Calculated properties

Nb6AlSiC4 in P-6m2 by MACE-MPA-0 (machine-learned potential) → shear modulus (Hill average) 106.9 GPa, Young's modulus (Hill average) 276.1 GPa, elastic constant C11 356.9 GPa, elastic constant C12 149.6 GPa, elastic constant C13 165.8 GPa, elastic constant C33 306.2 GPa
Bi₂O₂Se in I4/mmm by PBE+D3 → formation energy -1.0 eV/atom; vs experiment: formation enthalpy = -438 kJ/mol, or -0.907 eV per atom (give or take 0.035, at 298 K, from decomposition pressures)
geikielite (MgTiO₃), at 10 GPa by rigid-ion Morse (force field) → volume 10 Å³/atom; vs experiment: MgTiO3 (R-3) at ambient pressure: volume = 10.25 Å³/atom (diffraction)
CoIrNiSi₆ in P3m1 by MACE-MPA-0 (machine-learned potential) → formation energy -0.4 eV/atom
Fe₅Co₃Pt₂ in P4/mmm by LDA → net magnetic moment 1.9 μB/atom
In₂AlGaO₆ in R3, +2.25% shear strain between [1-100] and [0001] by PBEsol → mean electron effective mass 0.23 m_e
MgGeCS in Pmm2 by PBEsol → lowest optical phonon at the zone centre (negative if imaginary) 136.2 cm⁻¹
GeHf₅N₈ in I4̄, -2% biaxial strain in the (001) plane by TPSS → calculated band gap 1.7 eV
pyrochlore Lu₂Zr₂O₇ by PBE → Poisson's ratio (Hill average) 0.275, longitudinal speed of sound in a polycrystal 6.184 km/s, transverse speed of sound in a polycrystal 3.444 km/s, elastic Debye temperature 485.2 K
GeSi5C2 in Pmm2, -0.5% biaxial strain in the (001) plane by PBE → longest distance from Si to its first shell of neighbours 2.312 Å, strain normal to the (001) plane 0.435 %
Mg₂Al₅ in I4/mmm, +2.4% uniaxial strain along [110], other dimensions held by PET-OMAD-S (machine-learned potential) → energy relative to the unstrained cell 2.612 meV/atom, uniaxial stress, positive in tension 1.924 GPa
Nb2SSe3 in P-3m1, on the lattice of Mo2SSe3 by LDA (remark: doubtful) → density of states within about 0.4 eV of the Fermi level 0.746 states/eV per atom
SrCuNiAs2 in I-4m2, +2.25% biaxial strain in the (110) plane by PBE → density of states within about 0.2 eV of the Fermi level 0.472 states/eV per atom
příbramite (CuSbSe₂), +2.4% biaxial strain in the (010) plane by PBE → volume 25 Å³/atom
AgAl₃ in P6̄m2 by LDA → lowest optical phonon at the zone centre (negative if imaginary) 87.30 cm⁻¹
Nb₄S₃Se₃Te₂ in P3m1 by PBE+D3(BJ) → density 6.272 g/cm³, mean distance to the nearest neighbour 2.570 Å, lattice constant a 3.417 Å, lattice constant c 25.13 Å, mean distance from the Nb site to its 6 nearest neighbours 2.595 Å